Task: estimate the GW (G0W0 from PBE) result for zinc blende SiGe (F-43m) (-0.8% biaxial strain parallel to (001)).
Answer: calculated energy band gap 0.93 eV
When Si0.5Ge0.5 (alloy, amorphous) is measured, the optical gap is 1.45 eV (film, hydrogenated a-Si,Ge:H, about 50 at.% Ge, glow discharge, Tauc plot).

Task: estimate the PBE0@PBE result for 3C-SiC (F-43m) (-2% biaxial strain parallel to (001)).
Answer: calculated energy band gap 2.69 eV
When unstrained SiC (3C, F-43m) is measured, the band gap is 2.23 eV.

Task: estimate the GW (G0W0 from PBE) result for AlN (Fm-3m) (+0.8% biaxial strain in the (111) plane).
Answer: calculated energy band gap 5.85 eV
Experiment gives unstrained AlN (wurtzite, P63mc) a band gap of 6.2 eV (300 K, direct).

Task: estimate the LDA result for PdPb2 (I4/mcm) (+0.5% biaxial strain in the (001) plane).
Answer: calculated energy band gap 0.00 eV
As measured, unstrained PdPb2 (C16, I4/mcm) has a band gap of 0 eV (a metal, no gap).

Task: estimate the MS2 result for Sn5Si (P3m1).
Answer: calculated energy band gap 0.00 eV

Q: What does HSE06 give for ScAlO3 (R3c) (+2% uniaxial strain along [1-100])?
A: The calculated energy band gap is 6.57 eV.

Q: What does PBEsol give for HfZr2TiO8 (Pm) (+1.2% biaxial strain parallel to (001))?
A: The calculated energy band gap is 3.04 eV.

Q: What does GW (G0W0 from PBEsol) give for orthorhombic InS (Pnnm)?
A: The calculated energy band gap is 1.53 eV.
Experimentally, it has a band gap of 1.9 eV (single crystal, 300 K, optical measurements).

Q: What does HSE06@PBE give for BSb (F-43m)?
A: The calculated energy band gap is 1.24 eV.

Q: What does r2SCAN give for V12AlSn3 (Pmmm)?
A: The calculated energy band gap is 0.00 eV.

Q: What does HSE06@PBE give for Na2SrSiS4 (P-42c)?
A: The calculated energy band gap is 3.17 eV.
As measured, Na2SrSiS4 (trigonal) has a band gap of 3.87 eV.

Q: What does HSE06@PBE give for CsAu2Br3 (Cmcm) (on the lattice of CsAu2I3)?
A: The calculated energy band gap is 2.44 eV.

Q: What does WC give for Heusler FeCo2Ge?
A: The calculated energy band gap is 0.00 eV.

Task: estimate the LAK result for SbVAs2Cl2 (P-6m2) (at the lattice parameters of SbVAs2Br2).
Answer: calculated energy band gap 0.00 eV

Q: What does LDA+U give for CdCoO2 (R-3m) (remark: doubtful: the run may have ended in a false, metastable or unconverged electronic or spin state)?
A: The calculated energy band gap is 0.00 eV.

Task: estimate the r2SCAN result for CeZn5 (P6/mmm).
Answer: calculated energy band gap 0.00 eV

Q: What does HSE06@PBE give for LiCdPO4 (I-4) (+1.6% biaxial strain in the (110) plane)?
A: The calculated energy band gap is 4.76 eV.

Q: What does LDA give for CoMg5O6 (P3m1)?
A: The calculated energy band gap is 0.00 eV.

Task: estimate the HSEsol result for MgAl2ZrO6 (R32).
Answer: calculated energy band gap 5.33 eV

Q: What does r²SCAN+rVV10 give for La2CrFeO6 (R-3) (remark: doubtful)?
A: The calculated energy band gap is 0.00 eV.

Task: estimate the PBE0@PBE result for BaPbHf2O6 (Cm).
Answer: calculated energy band gap 5.94 eV

Q: What does PBE give for a two-dimensional (2D) nanosheet of MoW3S2Se6?
A: The calculated energy band gap is 1.61 eV.

Task: estimate the PBEsol result for YGa5N6 (P-3m1).
Answer: calculated energy band gap 0.51 eV

Q: What does PBE give for Sr3HfTi2O9 (P4/mmm)?
A: The calculated energy band gap is 1.86 eV.